Calculated properties

germanium monoxide (GeO) (Pmn2$_{1}$) | rVV10 (remark: without LO-TO splitting) | highest Γ-point phonon frequency 564 cm⁻¹
CaSbN (P2$_{1}$/m) | r²SCAN (remark: without LO-TO splitting) | highest Γ-point phonon frequency 632 cm⁻¹
InGa$_{2}$N$_{2}$As (P3m1), under 5 GPa pressure | PET-OMat-S (machine-learned potential) (remark: without LO-TO splitting) | highest Γ-point phonon frequency 630 cm⁻¹
CsAgMgTe$_{2}$ (I$\bar{4}$m2) | GGA-PBEsol (remark: without LO-TO splitting) | highest Γ-point phonon frequency 252 cm⁻¹
fluorite-type PtGa$_{2}$ | GGA-PBEsol (remark: without LO-TO splitting) | highest Γ-point phonon frequency 170 cm⁻¹
HgSnS (P3m1) | GGA-PBEsol (remark: without LO-TO splitting) | highest Γ-point phonon frequency 181 cm⁻¹
LaMg2Zn2 (C2/m) | HSE (remark: doubtful: it relaxed to a cell whose proportions differ from the given one's by over 8%; without LO-TO splitting) | highest Γ-point phonon frequency 250 cm⁻¹
3R-tungsten disulfide (R3m), uniaxial [1$\bar{1}$00] strain of -2.4% | GFN1-xTB (tight binding) (remark: doubtful: it relaxed to a cell whose proportions differ from the given one's by over 8%; without LO-TO splitting) | highest Γ-point phonon frequency 451 cm⁻¹; vs observed: unstrained WS2 (P63/mmc): highest zone-centre phonon = 438.3 cm⁻¹ (powder, 300 K, infrared reflectance)
CsNa2I3 (P-3m1) | PBEsol0 (remark: without LO-TO splitting) | highest Γ-point phonon frequency 158 cm⁻¹
HfZr$_{2}$Cu (P4/mmm) | HSE (remark: without LO-TO splitting) | highest Γ-point phonon frequency 171 cm⁻¹
Ba$_{3}$Lu$_{4}$O$_{9}$ (R$\bar{3}$) | MACE-MPA-0 (machine-learned potential) (remark: without LO-TO splitting) | highest Γ-point phonon frequency 658 cm⁻¹
CsLaS2 (R-3m) | r²SCAN (remark: without LO-TO splitting) | highest Γ-point phonon frequency 243 cm⁻¹